1. In₄AlSb₅ in No. 44: BEEF-vdW volume 36 Å³/atom
2. Al4AsBi3 in Pmm2: N12 volume 29 Å³/atom
3. Zn₂C in No. 194: LDA volume 13 Å³/atom
4. Cu3Au-type PdAu₃: r²SCAN volume 17 Å³/atom
5. NiCu in No. 51: EAM (force field) volume 12 Å³/atom
6. CdHg₃S₃Te in No. 160: r²SCAN+SOC volume 28 Å³/atom
7. Cd₄Se₃S in No. 38: r²SCAN volume 29 Å³/atom
8. CaMgZn₂Al in No. 119: LDA volume 19 Å³/atom
9. Ca₃SbBrCl₂ in No. 123: PET-OMAD-S (machine-learned potential) volume 30 Å³/atom
10. RuAgO4 in I-4: MACE-MPA-0 (machine-learned potential) volume 20 Å³/atom
11. HfAl2Si in I4/mmm: HISS+SOC volume 16 Å³/atom
12. Ta₂W₄Ti in No. 166: r²SCAN volume 16 Å³/atom
13. RuPt in No. 187: r²SCAN volume 14 Å³/atom
14. SnSiGe₂ in No. 156, biaxially strained by +2% in the (0001) plane: GFN1-xTB (tight binding) volume 26 Å³/atom
15. Zr₂VC₃ in No. 164: revTPSS volume 12 Å³/atom
16. RhTeS2 in C2/m, +2.4% biaxial strain in the (001) plane: HSE06 volume 22 Å³/atom
17. Ga3AlAs2Sb2 in Pmm2: LDA volume 25 Å³/atom
18. LaCoH₆ in No. 166, biaxially strained by -0.5% in the (0001) plane: PET-OMat-S (machine-learned potential) volume 8 Å³/atom
19. La3Au3SbP2H3 in R3: SevenNet-0+D3(BJ) (machine-learned potential) volume 18 Å³/atom
20. ZrCoSi in P4/nmm: SevenNet-0 (machine-learned potential) volume 15 Å³/atom
21. NbVNi₄ in No. 65: PBEsol (remark: doubtful: it relaxed to a cell whose proportions differ from the given one's by over 8%) volume 12 Å³/atom
22. YCrF₆ in No. 148: HSE06 volume 17 Å³/atom
23. BaSiSe₃ in No. 12: AM05 volume 29 Å³/atom
24. Ca₂Pd₃Si in No. 166, biaxially strained by -1% in the (11-20) plane: optB88-vdW volume 18 Å³/atom
25. NaSnSb in No. 160: r²SCAN volume 32 Å³/atom
26. V₂MoCr in No. 216: HSE03 volume 13 Å³/atom
27. SrGe in P21/m: optB88-vdW volume 30 Å³/atom; vs observed: SrGe (Cmcm): volume = 28.46 Å³/atom (diffraction)
28. Pb₂HgSeS₂ in No. 15: r²SCAN volume 27 Å³/atom
29. stannite Ag₂ZnSnS₄: TM volume 23 Å³/atom
30. Sr₂AuSb in No. 225: PET-OMat-S (machine-learned potential) volume 31 Å³/atom
31. HfZrPtS₆ in No. 156: rVV10 volume 22 Å³/atom
32. Ti₃GaN in No. 221: PBEsol volume 13 Å³/atom